Calculated properties

formula & symmetry & case & functional & mean atomic volume [A^3/atom] & measured \\
\hline
LaNiSn2 & #63 & - & r2SCAN meta-GGA & 23.6 & - \\
TlAgHgO2 & #15 & ISPIN = 1 & r2SCAN+rVV10 & 18.7 & - \\
Ba3P14 & #164 & - & r2SCAN+rVV10 & 27.0 & Ba3P14 (P21/c): volume 24.94 Å³/atom (diffraction) \\
CuMnBr4 & #13 & - & r2SCAN+U+rVV10 & 24.4 & - \\
Mn(CN)2 & #215 & - & r2SCAN+rVV10 & 22.2 & - \\
Ta5WB4 & #83 & - & DFT (PBE) & 12.5 & - \\
K2CrS2 & #72 & - & DFT (PBE) & 26.7 & - \\
CsSb2F11 & #14 & - & r2SCAN+rVV10 & 16.0 & - \\
NaBF4 & Cc & - & DFT (PBE) & 22.3 & NaBF4 (Cmcm): volume 12.11 Å³/atom (diffraction) \\
BaSrCu4O4 & #119 & - & r2SCAN meta-GGA & 15.6 & - \\
Sc2GaN3 & #36 & - & r2SCAN meta-GGA & 12.7 & - \\
Mg5O4F2 & P-3m1 & - & vdW-DF3-opt2 & 10.0 & - \\
Pd5In6 & P4/mmm & - & DFT (PBE) & 19.3 & - \\
Cu2Mn5O12 & #2 & - & DFT (PBE) & 10.7 & - \\
NaSb(BF4)F3 & P1 & - & DFT (PBE) & 19.5 & - \\
AlB2-type tantalum diboride & - & - & DFT (PBE) & 9.2 & volume 8.93 Å³/atom (diffraction) \\
CrSbS3 (chromium antimony trisulfide) & #62 & - & r2SCAN+rVV10 & 20.3 & - \\
Sc4BCl5 & #12 & - & DFT (PBEsol) & 19.8 & - \\
C14 Laves phase TaFe2 & - & - & r2SCAN meta-GGA & 13.5 & - \\
Ti5Nb7Sn4 & #3 & - & DFT (PBE) & 18.5 & - \\
Fe3O3Br2 & #71 & - & r2SCAN+rVV10 & 15.9 & - \\
Li3ScP2 & #164 & - & r2SCAN meta-GGA & 14.6 & - \\
CoRhGe & #62 & ISPIN = 1 & r2SCAN meta-GGA & 12.6 & - \\
V5C4 & #87 & - & DFT (PBEsol) & 9.6 & - \\
NaMg3CrO5 & #12 & - & r2SCAN+U & 9.6 & - \\
Mn2VSi & #225 & - & r2SCAN meta-GGA & 11.2 & - \\
Mg2SiS4 & #121 & - & r2SCAN+rVV10 & 23.0 & - \\
LaRh2B & #63 & - & r2SCAN meta-GGA & 16.4 & - \\
NaNbSe2 & P63/mmc & - & HSE06+D3 & 18.9 & volume 20.10 Å³/atom (diffraction) \\
K4CuF6 & #139 & - & r2SCAN meta-GGA & 16.8 & - \\
CrNiRh & #51 & - & r2SCAN meta-GGA & 12.5 & - \\
tetragonal perovskite bismuth cobaltite & - & - & r2SCAN+rVV10 & 12.8 & - \\